Simulation summary

At the DFT (LDA) level, hexagonal ZrGe2 in P6/mmm (remark: doubtful: it includes the strain energy of another functional's geometry) shows an energy relative to the P6222 structure of 429.9 meV/atom.
At the r2SCAN+D3(BJ) level, tetragonal Br in I4/mmm shows a density of states within about 0.2 eV of the Fermi level of 0.413 states/eV per atom and a mean Fermi velocity of 13.24 10⁵ m/s.
At the rev-vdW-DF2 level, In2Ga2Te3S3 in Cm shows a volume of 27.3 Å³/atom.
According to MACE-MPA-0 (machine-learned potential), RbN3 in R-3m has a lowest optical phonon at the zone centre (negative if imaginary) of 123.3 cm⁻¹.
According to DFT (LDA), monoclinic Ga3Al3Mn2 in P2/m (remark: doubtful: it includes the strain energy of another functional's geometry) has a formation energy of -0.09 eV/atom.
At the PET-MAD-S 1.6 (machine-learned potential) level, orthorhombic PtLaSn2 in Cmcm shows a formation energy of -0.85 eV/atom.
At the DFT-HSE06 level, Ni3Al in Cmmm shows a bulk modulus of 192 GPa. When Ni3Al (γ', Pm-3m) is measured, the bulk modulus is 174.3 GPa.
At the DFT-HSE06 level, CoNiZnO4 in Imma (on the lattice of CoPdZnO4) shows a largest spin moment on one atom of 0.963 μB.
According to DFT-HSE06, hexagonal PbAu in P63/mmc has a lowest optical phonon at the zone centre (negative if imaginary) of 57.05 cm⁻¹.
At the TASK level, monoclinic V5Se2S2 in C2/m (biaxially strained by +3.6% in the (001) plane) shows a density of states within about 0.2 eV of the Fermi level of 0.664 states/eV per atom.
According to DFT-r2SCAN, trigonal Ni3Ti2Si4 in P-3m1 has a volume of 14.0 Å³/atom.
At the rev-vdW-DF2 level, monoclinic CdClI in C2/m shows a volume of 30.6 Å³/atom.
According to DFT-r2SCAN, Ag4NpO5 in I4/m (remark: without LO-TO splitting) has a highest zone-center phonon of 603 cm-1.
At the SevenNet-0 (machine-learned potential) level, cubic Au4PdY in F-43m shows a volume of 19.8 Å³/atom.
According to v2-sregTM, rhombohedral CuCoLu2O6 in R-3 has a largest spin moment on one atom of 0.787 μB.
At the rVV10 level, triclinic C14H14N4O6 in P-1 (under an applied pressure of 1.5 GPa) (remark: doubtful) shows an electron effective mass of 3.47 m_e.
At the r2SCAN+D3(BJ) level, ZrTiS3Se in Cm shows a mean distance from the Ti site to its 6 nearest neighbours of 2.478 Å.
According to DFT (LDA), monoclinic AlIn2TeSe2 in Cm (biaxially strained by -3% in the (001) plane) has a hole mass (harmonic mean over directions) of 0.319 m_e.
According to DFT-r2SCAN, Ca3HfMn2O9 in P-3m1 has a hole mass (harmonic mean over directions) of 1.270 m_e and a largest spin moment on one atom of 2.710 μB.
At the DFT-PBEsol level, triclinic Cd6Zn4SeSTe8 in P1 (biaxially strained by -1% in the (001) plane) shows a volume of 29.7 Å³/atom.
At the rev-vdW-DF2 level, monoclinic Bi2SrO4 in C2/m (biaxially strained by -3% in the (100) plane) shows an electron effective mass of 0.60 m_e.
At the r2SCAN+D3(BJ) level, tetragonal CO2 in P42/mnm (under an applied pressure of 4 GPa) shows a volume of 11.3 Å³/atom. Experimentally, CO2 (Pa-3) at ambient pressure has a volume of 14.82 Å³/atom (150 K, diffraction).
According to MACE-MPA-0 (machine-learned potential), trigonal Sn4CuAuNi2 in P-3m1 has a volume of 19.4 Å³/atom.
At the PET-OMat-S (machine-learned potential) level, cubic Cu3La3Sb4 in I-43d (biaxially strained by +1.5% in the (110) plane) shows an energy relative to the unstrained cell of 4.627 meV/atom and a mean in-plane stress, positive in tension of 1.994 GPa.
According to DFT (LDA), trigonal CrNaSe2 in P-3m1 has a Poisson's ratio (Hill average) of 0.261, a longitudinal speed of sound in a polycrystal of 4.558 km/s, a transverse speed of sound in a polycrystal of 2.592 km/s and an elastic Debye temperature of 319.1 K.
At the DFT-r2SCAN level, tetragonal PdZr in P4/nmm (constrained to the NbPd lattice) shows a bulk modulus of 211 GPa.
According to PET-OMat-S (machine-learned potential), rhombohedral ZnPdPt2Mg4 in R-3m has a bulk modulus of 93 GPa.
At the M08-SO level, orthorhombic ZnCa2O3 in Immm shows a calculated smallest direct gap of 7.337 eV.
At the HSE06+D3 level, C13H12N2O2 in P-1 (+2.4% biaxial strain in the (001) plane, other dimensions held) shows a calculated band gap of 3.63 eV.
At the DFT-PBEsol level, orthorhombic CoRh2Sr2 in Immm shows a calculated band gap of 0.00 eV.
According to HSE06+D3, monoclinic C10H4N4S4 in P21/c (under an applied pressure of 4 GPa) has a volume of 11.0 Å³/atom. In the lab, C10H4N4S4 (P21/c) at ambient pressure shows a volume of 13.06 Å³/atom (291 K, diffraction).
According to DFT-HSE06, tetragonal In2Ir2La in I4/mmm has a formation energy of -0.40 eV/atom.